Task: estimate the G0W0 from HSE06 result for tetragonal Bi2NiO6 (P42/mnm, No. 136).
Answer: smallest direct QP gap between same-spin bands from one-shot GW on HSE06 0.7 eV, CBM spin splitting ΔE_CBM (G₀W₀/HSE06) 0.00 eV, HSE06+G0W0 band gap 0.67 eV and VBM spin splitting (G0W0, HSE06 starting point) 0.00 eV

Task: estimate the G0W0 from HSE06 result for monoclinic SrCo4O8 (C2/m, No. 12).
Answer: smallest direct QP gap between same-spin bands from one-shot GW on HSE06 2.43 eV, CBM spin splitting ΔE_CBM (G₀W₀/HSE06) 0.00 eV, HSE06+G0W0 band gap 2.24 eV and VBM spin splitting (G0W0, HSE06 starting point) 0.00 eV

Q: What does G0W0 from HSE06 give for calcite-type VBO3 (R-3c)?
A: The smallest direct QP gap between same-spin bands from one-shot GW on HSE06 is 3.66 eV, the CBM spin splitting ΔE_CBM (G₀W₀/HSE06) is 1.25 eV, the HSE06+G0W0 band gap is 3.59 eV and the VBM spin splitting (G0W0, HSE06 starting point) is 2.12 eV.

Q: What does G0W0 from HSE06 give for orthorhombic Mn ferrite (MnFe2O4) (Imma, No. 74)?
A: The smallest direct QP gap between same-spin bands from one-shot GW on HSE06 is 2.67 eV, the CBM spin splitting ΔE_CBM (G₀W₀/HSE06) is 0.79 eV, the HSE06+G0W0 band gap is 1.85 eV and the VBM spin splitting (G0W0, HSE06 starting point) is 1.94 eV.
Experiment gives MnFe2O4 (Fd-3m) an optical gap of 1.5 eV (nanostructure, 6 nm, diffuse reflectance).

Q: What does G0W0 from HSE06 give for monoclinic ZnVAs2S6 (C2, No. 5)?
A: The smallest direct QP gap between same-spin bands from one-shot GW on HSE06 is 1.78 eV, the CBM spin splitting ΔE_CBM (G₀W₀/HSE06) is 0.00 eV, the HSE06+G0W0 band gap is 1.67 eV and the VBM spin splitting (G0W0, HSE06 starting point) is 0.00 eV.

Task: estimate the G0W0 from HSE06 result for orthorhombic La4CoO8 (Cmmm, No. 65).
Answer: smallest direct QP gap between same-spin bands from one-shot GW on HSE06 2.95 eV, CBM spin splitting ΔE_CBM (G₀W₀/HSE06) 0.42 eV, HSE06+G0W0 band gap 2.78 eV and VBM spin splitting (G0W0, HSE06 starting point) 0.09 eV